Simulation summary

In experiments on In2O3 (R-3c), the volume is 12.61 Å³/atom (diffraction). DFT-PBE predicts that In<sub>2</sub>O<sub>3</sub> (Pnma) has a volume of 12.5 Å³ per atom.
Experiment gives NiSi (Pnma) a volume of 12.09 Å³/atom (diffraction). GFN1-xTB (tight binding) predicts that NiSi (Fm-3m) has a volume of 14.5 Å³ per atom.
When BaMnSb2 (I4/mmm) at ambient pressure is measured, the volume is 31.22 Å³/atom (diffraction). DFT-PBEsol predicts that BaMnSb<sub>2</sub> (I4/mmm) (under 3 GPa) has a volume of 27.1 Å³ per atom.
rev-vdW-DF2 gives HfSSe (P2/m) (+1.5% biaxial strain in the (100) plane) a volume of 24.2 Å³ per atom.
DFT-PBEsol gives Ru<sub>4</sub>Ir (Cm) (uniaxial strain ε = -1.5% along [010]) a volume of 13.4 Å³ per atom.
MACE-MPA-0 (machine-learned potential) gives ordered Ba<sub>0.5</sub>Sr<sub>0.5</sub>ZrO<sub>3</sub> (P4/mmm) a volume of 15.1 Å³ per atom.
DFT-PBEsol gives AgCu (P3m1) (-1.5% biaxial strain in the (11-20) plane) a volume of 14.1 Å³ per atom.
DFT-PBEsol gives Ca<sub>2</sub>AsCl (P3m1) a volume of 29.1 Å³ per atom.
PET-OMat-S (machine-learned potential) gives Ta<sub>2</sub>V<sub>3</sub>CN<sub>4</sub> (P3m1) (ε<sub>biax</sub> = -2.4% in the (10-10) plane) a volume of 9.4 Å³ per atom.
Experiment gives WN (P-6m2) a volume of 10.23 Å³/atom (diffraction). DFT (LDA) predicts that hexagonal WN (P-6m2) has a volume of 10.0 Å³ per atom.
DFT-PBEsol predicts that HfZr<sub>2</sub>NbO<sub>8</sub> (P-4m2) (ε<sub>biax</sub> = -3% in the (110) plane) has a volume of 10.3 Å³ per atom.
In experiments on TiB2 (P6/mmm), the volume is 8.55 Å³/atom (diffraction). DFT-PBEsol predicts that AlB2-type TiB<sub>2</sub> has a volume of 8.4 Å³ per atom.
MACE-MPA-0 (machine-learned potential) gives TiSiO<sub>4</sub> (P2) (ε<sub>biax</sub> = +3% in the (100) plane) a volume of 16.9 Å³ per atom.
DFT-PBEsol gives InAlO<sub>3</sub> (R-3) a volume of 10.6 Å³ per atom.
PET-OMat-S (machine-learned potential) gives GaAl4As5 (R3m) (+1.2% uniaxial strain along [0001]) a volume of 23.8 Å³ per atom.
Measurements on Ti2O3 (R-3c) find a volume of 10.53 Å³/atom (diffraction). GFN1-xTB (tight binding) predicts that Th2S3-type Ti<sub>2</sub>O<sub>3</sub> has a volume of 8.9 Å³ per atom.
DFT-PBEsol gives ordered CdS<sub>0.5</sub>Se<sub>0.5</sub> (R-3m) a volume of 20.9 Å³ per atom.
Experiment gives GeSe (Pnma) a volume of 22.57 Å³/atom (diffraction). DFT (r2SCAN) predicts that rocksalt GeSe (Fm-3m) has a volume of 22.2 Å³ per atom.
r2SCAN+SOC gives Ba<sub>2</sub>SnTiO<sub>6</sub> (Fm-3m) (under 3 GPa) a volume of 13.2 Å³ per atom.
PET-OMat-S (machine-learned potential) gives TaNbC2 (R-3m) (at 1.5 GPa) a volume of 11.3 Å³ per atom.
Measurements on unstrained FeCO3 (R-3c) find a volume of 9.75 Å³/atom (diffraction). DFT (r2SCAN) predicts that siderite (FeCO<sub>3</sub>) (R-3c) (uniaxial strain ε = -3% along [1-100]) has a volume of 9.5 Å³ per atom.
In experiments on unstrained MgB2 (P6/mmm), the volume is 9.68 Å³/atom (diffraction). DFT (r2SCAN) predicts that AlB2-type MgB2 (P6/mmm) (+4.5% uniaxial strain along [1-100]) has a volume of 9.9 Å³ per atom.
Experiment gives unstrained HfO2 (P21/c) a volume of 11.53 Å³/atom (diffraction). DFT-PBE predicts that ferroelectric orthorhombic HfO<sub>2</sub> (ε<sub>biax</sub> = -0.75% in the (001) plane) has a volume of 11.1 Å³ per atom.
DFT-PBEsol predicts that ordered Hf<sub>0.5</sub>Ti<sub>0.5</sub>Si (Pmc2<sub>1</sub>) (uniaxial strain ε = -2.4% along [100]) has a volume of 15.6 Å³ per atom.